| Formula | Symmetry | Case | Theory | Remark | Calculated band-gap energy [eV] | observed |
|---|---|---|---|---|---|---|
| zinc-blende HfC | - | at a pressure of 12 GPa | HSE06@PBE | - | 0.67 | - |
| CdZn2O3 | #156 | - | HSE06@PBE | - | 1.44 | - |
| Mg5Zn2O7 | #12 | - | r2SCAN | - | 3.51 | - |
| Ba2HfO4 | #139 | - | HSE06@PBE | - | 4.98 | - |
| TiWO5 | #107 | - | PBEsol | - | 0.67 | - |
| ordered Sb2Se1.5S1.5 | - | 2D form | r²SCAN+rVV10 | - | 1.45 | - |
| H2PbMoO6 | #148 | - | HSE06@PBE | - | 2.03 | - |
| In2AlPAs2 | #8 | at a pressure of 1.5 GPa | PBEsol | - | 0.87 | - |
| B3PAs2 | #44 | (100) plane strained biaxially by +2.4%, remaining dimensions unchanged | r2SCAN | - | 1.19 | - |
| TiRuIrAl | #99 | +3.6% (110) biaxial strain | HSE06 | - | 0.00 | - |
| AlAg | C2/m | +1% biaxial strain in the (100) plane, other dimensions held | PBE | - | 0.00 | - |
| Li | Im-3m | - | PBEsol | - | 0.00 | band gap = 0 eV (bcc, a metal, no gap) |
| Zr3Se4Te2 | P-3m1 | - | PBE | - | 0.00 | - |
| BSb | #194 | - | HSE06 | - | 0.00 | - |
| O3-NaRhO2 | - | +0.75% (0001) biaxial strain | HSE06 | - | 3.18 | unstrained NaRhO2 (R-3m): band gap = 1.8 eV (298 K, UV-vis diffuse reflectance) |
| SnC | #156 | - | HSE06@PBE | - | 1.41 | - |
| In4Al3P3As4 | R3m | +0.5% biaxial strain in the (0001) plane | PBEsol | - | 0.43 | - |
| RbAuBr3 | #12 | - | HSE06 | - | 1.23 | - |
| WPI | - | 2D form | HSE06 | - | 0.00 | - |
| alpha-LiAlO2 | #166 | +2.4% axial strain along [1-100] at fixed cross-section | RPBE | - | 5.87 | - |
| InAs | #205 | - | B3LYP | doubtful: the run may have ended in a false, metastable or unconverged electronic or spin state | 0.52 | InAs (zinc blende, F-43m): band gap = 0.42 eV |
| ordered In0.5Sc0.5N | #156 | - | LDA | - | 1.60 | - |
| Cd2SSe | P3m1 | - | GW (G0W0@PBE) | - | 1.36 | - |
| wurtzite ZnSe | - | +2% (0001) biaxial strain | HSE06@PBE | - | 2.29 | unstrained ZnSe (wurtzite, P63mc): band gap = 2.8 eV (300 K, direct) |
| monoclinic HfO2 | - | - | HSE06@PBE | - | 5.78 | band gap = 5.7 eV (monoclinic) |
| ordered In0.5Ga0.25Al0.25N | #6 | +1% [001] uniaxial strain | PBEsol | - | 0.61 | - |
| ordered Ba0.5Sr0.5TiO3 | #8 | +1% axial strain along [100] at fixed cross-section | PW91 | - | 2.12 | Ba0.5Sr0.5TiO3 (alloy, Pm-3m): optical gap = 3.2 eV (film, spin-coated at 8000 rpm on Si(100), annealed 850 C, reflectance Tauc plot) |
| CSi3 | #115 | [100], [001] shear strain component = +0.75% | LDA | - | 0.00 | - |
| IrNiSi2 | #25 | - | PBE | - | 0.00 | - |
| ordered Ga0.5Al0.5N | #156 | +2% (0001) biaxial strain | HSE06@PBE | - | 3.68 | - |
| ordered Cd0.8Hg0.2S | #156 | 10% unlike-species pairs, P3m1 ordering | HSE06@PBE | - | 1.34 | - |
| GeSi5 | #44 | - | PBEsol | - | 0.44 | - |